* Fe3Al in Fm-3m, compare: structure: DFT-PBEsol GGA-PBEsol atomic volume 11.34 A^3/atom, energy of formation ΔEf (GGA-PBEsol) -0.164 eV atom⁻¹, maximum atomic moment m_max at the PBEsol level 2.33 Bohr magnetons [measured: formation enthalpy -78 kJ/mol (assessed experimental data)]
* Sc2O in I41/amd, tetragonal, compare: mixture: DFT-PBEsol GGA-PBEsol atomic volume 15.12 A^3/atom, energy of formation ΔEf (GGA-PBEsol) -2.090 eV atom⁻¹
* Sc3ZrO in Cm, monoclinic, compare: mixture: DFT-PBEsol GGA-PBEsol atomic volume 18.45 A^3/atom, energy of formation ΔEf (GGA-PBEsol) -1.222 eV atom⁻¹, maximum atomic moment m_max at the PBEsol level 0.00 Bohr magnetons
* CaHgO2 in R-3m, rhombohedral, compare: mixture: DFT-PBEsol GGA-PBEsol atomic volume 16.99 A^3/atom, energy of formation ΔEf (GGA-PBEsol) -1.814 eV atom⁻¹
* rock-salt ScS in Fm-3m, compare: structure: DFT-PBEsol GGA-PBEsol atomic volume 17.04 A^3/atom, energy of formation ΔEf (GGA-PBEsol) -2.009 eV atom⁻¹ [measured: volume 17.23 Å³/atom (diffraction), formation enthalpy -413 kJ/mol, or -2.14 eV/atom (NaCl type, 298 K)]
* LaMgCu2 in P63/mmc, hexagonal, compare: mixture: DFT-PBEsol GGA-PBEsol atomic volume 20.00 A^3/atom, energy of formation ΔEf (GGA-PBEsol) -0.134 eV atom⁻¹
* TiSn2O4 in P42/mbc, tetragonal, compare: mixture: DFT-PBEsol GGA-PBEsol atomic volume 15.16 A^3/atom, energy of formation ΔEf (GGA-PBEsol) -2.089 eV atom⁻¹
* Zr2Co3Ga in P63/mmc, compare: mixture: DFT-PBEsol GGA-PBEsol atomic volume 13.83 A^3/atom, energy of formation ΔEf (GGA-PBEsol) -0.480 eV atom⁻¹, maximum atomic moment m_max at the PBEsol level 0.00 Bohr magnetons